Simulation summary

Be8Al8VSi7N24 in P1 | DFT (r2SCAN) | modulus of rigidity: 148 GPa | tensile modulus: 363 GPa
Ag3 Pd3 Sc2 in #47 | DFT (r2SCAN) | ΔH$_f$: -0.49 eV per atom
Sb1 Si1 Te3 in #148, temperature: 300, carriers: holes, doping: 19 | AMSET in r2SCAN with spin-orbit coupling | μ$_h$ (AMSET, 300 K): 35 cm²/(V s) | AMSET thermopower at 300 K for 10¹⁹ cm⁻³ hole doping: 320 uV/K [experiment: hole mobility 60 cm²/(V s) (polycrystal, 5.6e+19 carriers per cm³, 295 K, Hall mobility)]
CuC$_3$H$_6$S$_3$I in #2 | DFT (r2SCAN) | optical dielectric constant calculated with r2SCAN: 3.84
Ca2 In1 Pt2 in #15 | r2SCAN+rVV10 | crystal density: 8.71 g/cm3 | energy above the lowest-energy combination of other phases: -36 meV/atom | cohesive energy of the solid: 4.82 eV per atom | density of states at the Fermi level: 0.31 per eV per atom
Ca2 Cr1 Nb1 O6 in #14 | r2SCAN+U | maximum local magnetic moment: 2.39 Bohr magnetons | magnetic polarization J: 0.00 T | E(lowest non-FM order) − E(FM): -13 meV per magnetic atom
Li1 Sr8(1 1 0) in #139 | DFT (r2SCAN) | E$_{surf}$: 0.34 J/m²
Co3 Fe2 Si1 in #164 | DFT (r2SCAN) | crystal density: 7.88 g/cm3 | energy above the lowest-energy combination of other phases: 7 meV/atom | cohesive energy of the solid: 5.04 eV per atom | density of states at the Fermi level: 0.23 per eV per atom
B1 Ba1 F5 in #31, compare: mixture | DFT (PBEsol) | V$_{PBEsol}$: 13.46 Å³/atom | PBEsol formation energy: -3.407 eV per atom
Ti3 Zr1(20$\bar{2}$1) in #194 | DFT (r2SCAN) | E$_{surf}$: 1.97 J/m²
Ca2 Cd1 P2 in #36 | the study of doping limits (r2SCAN, against HSE06's band edges) | n-type dopability limit below the conduction-band minimum (CBM): 0.36 eV | p-type Fermi level limit above E$_v$: 0.22 eV
Ga2 Se5 in #12 | r2SCAN+rVV10 | crystal density: 5.08 g/cm3 | energy above the lowest-energy combination of other phases: 33 meV/atom | cohesive energy of the solid: 3.25 eV per atom
Sc11Pt4Al9 in Cmmm | DFT (r2SCAN) | modulus of rigidity: 54 GPa | tensile modulus: 137 GPa
Mo1 Te4 Ti4 in #87 | DFT (PBEsol) | crystal density: 7.19 g/cm3 | energy above the lowest-energy combination of other phases: -7 meV/atom | density of states at the Fermi level: 0.63 per eV per atom
Ba9 O24 Sc2 Si6(10$\bar{1}$1) in #148 | DFT (r2SCAN) | E$_{surf}$: 0.97 J/m²
Al12 Sr1(1 0 0) in #139 | DFT (r2SCAN) | E$_{surf}$: 0.87 J/m²
F12 H12 Hf1 O4 Ta1 in #2 | r2SCAN+rVV10 | ΔH$_f$: -2.12 eV per atom
Cu2 K2 Te5 in #63 | DFT (r2SCAN) | volume: 29.9 Å³/atom
Cd11Pt(CN2)12 in C2/m | B3LYP (remark: the magnetic order is undecided) | magnetization M: 0.04 μB per atom
wurtzite ZnO | r2SCAN+rVV10 | crystal density: 5.75 g/cm3 | energy above the lowest-energy combination of other phases: -951 meV/atom | cohesive energy of the solid: 3.91 eV per atom [experiment: density 5.6 g/cm³ (zincite), cohesive energy 728.18 kJ/mol (enthalpy of atomisation at 298.15 K)]
Ba1 F7 V1 Zn1 in #14 | r2SCAN+rVV10 | volume: 12.9 Å³/atom
B1 Hf2 N1 in #63 | DFT (r2SCAN) | magnetization M: 0.00 μB per atom
As2 Pt1 Rb2 in #63 | r2SCAN+rVV10 | magnetization M: 0.00 μB per atom
orthorhombic BaNi$_2$P$_4$(1 2 1), no spin | DFT (r2SCAN) | E$_{surf}$: 0.65 J/m²
KNa2Sb in Fm-3m | DFT (r2SCAN) | modulus of rigidity: 15 GPa | tensile modulus: 37 GPa
S4 Sc5 Se1 in #166 | DFT (r2SCAN) | volume: 18.2 Å³/atom
Au5 Ca2 Zn5 in #47 | DFT (r2SCAN) | crystal density: 10.32 g/cm3 | energy above the lowest-energy combination of other phases: 17 meV/atom | cohesive energy of the solid: 2.88 eV per atom | density of states at the Fermi level: 0.37 per eV per atom
Cd1 Ga4 Sb4 Se1 in #8 | r2SCAN+rVV10, averaged at 300 K | average hole effective mass: 0.22 m₀
YCoGe in Pnma | DFT (r2SCAN) | magnetization M: 0.00 μB per atom
As3 Cd2 Ge2 N1 in #5 | r2SCAN+rVV10 | magnetization M: 0.00 μB per atom
Ge1 O8 Sn3 in #71, interstitial Cl atom ($\mathrm{Cl_{i}}$) | the study of a defect (r2SCAN, against HSE06's band edges, with one trapped carrier's self-interaction removed) | defect formation energy E$_f$ (E$_F$ at midgap, most favorable chemical potentials): 6.23 eV | interstitial formation energy at mid-gap (elemental reference): 5.03 eV
C3 Ta1 Ti5 in #164 | DFT (r2SCAN) | crystal density: 6.28 g/cm3 | energy above the lowest-energy combination of other phases: 39 meV/atom | cohesive energy of the solid: 6.73 eV per atom | density of states at the Fermi level: 0.49 per eV per atom